strontium disulfide (space group I4/mcm) by r2SCAN meta-GGA -> calculated E_g (direct) 2.440 eV
KYS₂ (space group P6₃/mmc) by DD-r2SCANH -> calculated E_g (direct) 4.718 eV
CuGa₃As₂Se₂ (space group P4̄m2), at 1.5 GPa by SCAN0 -> calculated E_g (direct) 1.979 eV
wurtzite magnesium selenide, +1% biaxial strain in the (0001) plane by RS-DDH -> calculated E_g (direct) 4.120 eV [measured: unstrained MgSe (zinc blende, F-43m): band gap 4.05 eV (300 K)]
Si2N2O (space group Cmc21), -1.5% biaxial strain in the (010) plane by HSE06 hybrid DFT -> calculated E_g (direct) 6.913 eV
gallium antimonide (space group P4₂/mnm) by HSE06 hybrid DFT -> calculated E_g (direct) 0.738 eV [measured: GaSb (F-43m): band gap 0.67 eV]
ordered In₀.₅Ga₀.₅S₀.₇₅Se₀.₂₅ (space group P3m1), at 3 GPa by r2SCAN50 -> calculated E_g (direct) 4.329 eV
K₂ZrBr₅I (space group I4mm) by GW (G0W0@PBE) -> calculated E_g (direct) 4.533 eV